First-principles data

According to PET-OMat-S (machine-learned potential), NiCuAl (Cmcm) (-2.4% biaxial strain in the (010) plane) (remark: without LO-TO splitting) has a highest-frequency Γ mode without LO–TO splitting of 369 1/cm.
At the DFT (PBEsol) level, wurtzite BP (+2% [11-20] uniaxial strain) (remark: without LO-TO splitting) shows a highest-frequency Γ mode without LO–TO splitting of 799 1/cm. In the lab, unstrained BP (zinc blende, F-43m) shows a highest zone-centre phonon of 794 cm⁻¹ (300 K, Raman scattering).